Computed values

We ran DFT-PBE on Al2 C1 S1 in R3m, no. 160 and found that its lowest optical phonon at the zone centre (negative if imaginary) is 149.9 cm⁻¹.

We ran MACE-MPA-0+D3(BJ) (machine-learned potential) on Na1 P2 Sb1 Se6 in C2, no. 5 and found that its lowest optical phonon at the zone centre (negative if imaginary) is 15.21 cm⁻¹.

When BiSbTe3 in R3m (+1.5% uniaxial strain along [1-100], other dimensions held) is calculated with PBE+D3(BJ), the mean distance to the nearest neighbour is 3.069 Å, the shortest distance from Sb to its first shell of neighbours is 3.018 Å and the longest distance from Sb to its first shell of neighbours is 3.180 Å.

We ran SevenNet-l3i5 (machine-learned potential) on N5 Nb1 Ti4 in C2/m, no. 12 and found that its bulk modulus is 308 GPa.

We ran rigid-ion Morse (force field) on O4 Si1 Sn1 in P321, no. 150 and found that its lowest optical phonon at the zone centre (negative if imaginary) is -49.24 cm⁻¹.

We ran LDA+U on Cd1 O3 V1 in Cmmm, no. 65 and found that its net moment is 0.2 μB per atom. Experiment gives Cd1 O3 V1 (Pnma) a net moment of 0.2 μB/atom (roughly, at 2 K, by SQUID magnetometry, on a polycrystal).

We ran PBE+D3(BJ) on In4 S3 Se1 in P3m1, no. 156 and found that its mean electron mass is 0.12 electron masses.

When Mo1 Ni1 P2 in P-3m1, no. 164 (+1.6% biaxial strain in the (0001) plane) is calculated with revPBE, the density of states within about 0.2 eV of the Fermi level is 0.289 states/eV per atom.

When Ag2 Ga1 Li1 in Fm-3m, no. 225 is calculated with PBE+D3 (remark: without LO-TO splitting), the top optical phonon is 351 cm⁻¹.

We ran MACE-MPA-0 (machine-learned potential) on Ge5 Si2 Sn3 in R3m, no. 160 (-0.8% uniaxial strain along [0001]) and found that its energy relative to the unstrained cell is 0.453 meV/atom and its uniaxial stress, positive in tension is -0.700 GPa.

When Pt3Fe in P4/mmm is calculated with LDA (VWN), the density of states within about 0.4 eV of the Fermi level is 1.018 states/eV per atom and the largest spin moment on one atom is 3.247 μB. Measurements on Pt3Fe (Cu3Au type, Pm-3m) find an ordered moment of 3.3 μB (for Fe, atomically ordered, neutron diffraction).

We ran DFT-PBEsol on Fe1 Ni1 in Fmmm, no. 69 and found that its density of states within about 0.2 eV of the Fermi level is 0.899 states/eV per atom, its spin polarisation near the Fermi level is -48.73 % and its largest spin moment on one atom is 2.586 μB. In the lab, Fe1 Ni1 (alloy, Fm-3m) shows an ordered moment of 2.6 μB (for Fe, neutron diffuse scattering).

We ran revPBE on Ir1 Mn2 Pd1 in P4/mmm, no. 123 (remark: not the ground state) and found that its net moment is 2.2 μB per atom.

When MgAl2O4 spinel in Fd-3m (-0.5% biaxial strain in the (001) plane) is calculated with DFT-PBEsol (remark: without LO-TO splitting), the top optical phonon is 750 cm⁻¹. When unstrained MgAl2O4 (cubic spinel, Fd-3m) is measured, the highest zone-centre phonon is 768 cm⁻¹ (single crystal, confocal Raman).

When Al2 As2 K1 La1 in Pm, no. 6 is calculated with PET-OMAD-S (machine-learned potential), the lowest optical phonon at the zone centre (negative if imaginary) is 67.98 cm⁻¹.

We ran SevenNet-l3i5 (machine-learned potential) on Ni2P in P-62m and found that its volume is 11 Å³ per atom. As measured, it has a volume of 11.17 Å³/atom (diffraction).